formula & symmetry & case & experimental value & functional & theoretical bandgap energy [eV] \\
\hline
In8Se7S & P3m1 & +2.25% shear strain between [11-20] and [0001] & - & PBE+D3(BJ) & 0.31 \\
MoSeTe & R3m, #160 & (0001) in-plane biaxial strain of +2%, no out-of-plane cell relaxation & - & GW (G0W0 from PBE) & 0.79 \\
Ga2NCl & P3m1 & - & - & LDA & 0.00 \\
PF5 & P6_3/mmc, #194 & - & - & PBEsol+D3(BJ) & 7.09 \\
Cs2O & Pnma, #62 & - & Cs2O (R-3m): band gap 1.65 eV (powder, 4.2 K, optical absorption) & HSE06 & 2.77 \\
Ag2ZnSiH8 & P3m1 & - & - & HSE06 & 0.00 \\
Hf2Ti5IrSi8 & Pm, #6 & +3.6% (010) biaxial strain & - & LDA & 0.00 \\
ordered Mg0.25Cd0.5Zn0.25S & P3m1, #156 & ε_[1-100] = +1%, uniaxial & - & mBJ & 2.95 \\
Cs2PdF6 & Fm-3m, #225 & under uniaxial strain of +2% in the [111] direction, other dimensions fixed & - & WC & 2.21 \\
ordered Ga1.5Al0.5O3 & Cm, #8 & under +2.25% shear between [100] and [010] & Ga1.5Al0.5O3 (alloy, monoclinic beta, C2/m): band gap 5.15 eV (film, XPS energy loss onset) & HSE06@PBE & 4.48 \\
AgIn4 & Ccce & - & - & PBE & 0.00 \\
HfGe2Si3N8 & C2, #5 & -2% (001) biaxial strain & - & HSE06@PBE & 3.24 \\
LaTe3 & Cmcm, #63 & ε_[010] = -1%, uniaxial & unstrained LaTe3 (Cmcm): band gap 0 eV (a metal, no gap) & LDA & 0.00 \\
Cu3PTe4 & I-42m, #121 & -1% (100) biaxial strain & - & PBEsol & 0.00 \\
tetragonal WSi2 & I4/mmm & +2% uniaxial strain along [001], other dimensions held & WSi2 (hexagonal, P6222): band gap 0.4 eV (film, resistivity vs temperature) & LDA (VWN) & 0.00 \\
MgHgZnS3 & P3m1 & -2.4% biaxial strain in the (0001) plane, other dimensions held & - & HSE06 & 2.07 \\